## Zr3PtS8 (P-3m1)
r2SCAN+D3(BJ) results
remark: doubtful
V/N: 21.6 Å3/atom

## Cr1 V4 (R-3m), uniaxial strain ε = -1% along [0001]
SCAN results
DOS within ~0.2 eV of EF: 1.396 states/eV per atom

## Ca1 Hf1 Na1 Nb1 O6 (F-43m)
r²SCAN results
enthalpy of formation: -3.19 eV/atom

## Cu1 Se7 Sn1 Y3 (P6₃), constrained to the La₃CuSnSe₇ lattice
HSE06 results
calculated band-gap energy: 2.29 eV

## Al2 In1 P5 Sb2 (C222₁)
r²SCAN results
V/N: 25.3 Å3/atom

## SnZnSe2, sheet, +2.4% biaxial strain in its plane
r²SCAN results
remark: doubtful
EA: 4.23 eV

## Br6 Li2 Pd1 (R-3)
LDA results
lowest zone-centre optic mode frequency (negative when imaginary): 59.10 cm-1

## BaAl2O4 (P6322), +1.2% uniaxial strain along [0001]
HSE06 results
mean transverse strain ε_trans: -0.263 %

## Cd2 Mg3 Pd4 (P-3m1)
r²SCAN results
DOS within ~0.2 eV of EF: 0.330 states/eV per atom
elastic stiffness constant C11: 167.6 GPa
elastic stiffness constant C12: 83.59 GPa
elastic stiffness constant C13: 62.16 GPa
elastic stiffness constant C33: 162.1 GPa
elastic stiffness constant C44: 18.33 GPa

## Al1 Cr4 Mo1 (F-43m)
PBEsol results
V/N: 12.5 Å3/atom

## BiF3 (P63/mmc), at 2.5 GPa
PBEsol results
E_onset (α = 10 μm⁻¹): 5.313 eV
reflectance (589 nm): 12.25 %
index of refraction n for 589 nm light: 2.077
extinction coefficient at 589 nm: 0.000
index of refraction n for 193 nm light: 2.680
extinction coefficient at 193 nm: 1.351
expt.: BiF3 (cubic, Fm-3m) at ambient pressure: refractive index = 1.74 (at 589 nm)

## RhSn2 (Cmce)
PBEsol results
V/N: 20.2 Å3/atom
expt.: RhSn2 (I4/mcm): volume = 19.25 Å³/atom (diffraction)